compound	space group	system	method	remark	result	lab value
LiAgB$_{2}$Se$_{4}$	I$\bar{4}$, no. 82	-	r2SCAN	-	computed smallest direct gap 2.464 eV	-
CdHg$_{3}$STe$_{3}$	R3m, no. 160	-	PBEsol	-	bulk modulus 44 GPa	-
Ag4TiTe4	I-42m	-3% biaxial strain in the (110) plane	PBEsol	-	volume 27.1 Å³/atom	-
WP (tungsten monophosphide)	I4$_{1}$md, no. 109	-	HSE06	-	computed band gap 0.00 eV	WP (Pnma): band gap 0 eV (a metal, no gap)
TaAl2F8	C2/m	-	HSE06	doubtful: it includes the strain energy of another functional's geometry	formation energy -2.80 eV/atom	-
CuAu5	Cmmm	-	PET-OMat-S (machine-learned potential)	without LO-TO splitting	highest zone-center phonon frequency 143 cm-1	-
ZrPt2S2Te4	P3m1	+1.5% biaxial strain in the (0001) plane	r2SCAN+rVV10+SOC	-	density of states within about 0.2 eV of the Fermi level 0.430 states/eV per atom; energy relative to the unstrained cell 4.389 meV/atom; mean in-plane stress, positive in tension 1.899 GPa	-
PtAuSn$_{4}$	P4/mmm, no. 123	-	HSE06	without LO-TO splitting	highest zone-center phonon frequency 167 cm-1	-
Al$_{3}$Ga$_{2}$Sb$_{2}$As$_{3}$	Cm, no. 8	biaxially strained by +1% in the (001) plane, cell otherwise fixed	PBEsol	-	lowest optical phonon at the zone centre (negative if imaginary) 51.66 cm⁻¹	-
Ba$_{2}$Cu$_{3}$S$_{5}$	Cmmm, no. 65	biaxial ε$_{∥}$ = +1%, (001) plane	HSE06	-	volume 24.6 Å³/atom	-
Sr$_{2}$Ca$_{2}$AsS$_{2}$Cl	Imm2, no. 44	-	PBEsol	doubtful	mean electron effective mass 0.39 m_e	-
LuZnPO	R-3m	-	MACE-MPA-0 (machine-learned potential)	-	shear modulus (Hill average) 53.34 GPa; Young's modulus (Hill average) 137.8 GPa; elastic constant C11 190.0 GPa; elastic constant C12 75.62 GPa; elastic constant C13 65.41 GPa; elastic constant C33 197.3 GPa	-